First-principles data

When Ag2Nb(S2)(P2S6) (Pnma) is calculated with revPBE, the calculated smallest valence-to-conduction band separation at the same k-point is 1.71 eV.
We ran r²SCAN0 on zircon-type lutetium vanadate and found that its calculated smallest valence-to-conduction band separation at the same k-point is 5.69 eV. When it is measured, the band gap is 3.87 eV (luminescence excitation spectra).
When 2H-molybdenum(IV) selenide (based on the r²SCAN-rVV10 crystal structure) is calculated with G₀W₀@r²SCAN, the calculated smallest valence-to-conduction band separation at the same k-point is 1.76 eV. In the lab, it shows a smallest direct gap of 1.54 eV (spectroscopic ellipsometry).
When Er2CdS4 (#227) is calculated with AM05 (remark: 4f levels left out), the calculated smallest valence-to-conduction band separation at the same k-point is 1.01 eV. When it is measured, the band gap is 1.8 eV (spinel).
When PGO (Pb5Ge3O11) (#143) is calculated with PBE0, the calculated smallest valence-to-conduction band separation at the same k-point is 4.44 eV. Experimentally, it has a band gap of 3.2 eV (single crystal, approximate).
When Gd(NO3)(OH)2 (#4) is calculated with DFT (r2SCAN), the calculated smallest valence-to-conduction band separation at the same k-point is 4.11 eV.
We ran r²SCAN0 on indium monoiodide (InI) (#63) (based on the r²SCAN-rVV10 crystal structure) and found that its calculated smallest valence-to-conduction band separation at the same k-point is 2.42 eV.
When full-Heusler Ru2TiSi is calculated with B3LYP, the calculated smallest valence-to-conduction band separation at the same k-point is 1.47 eV.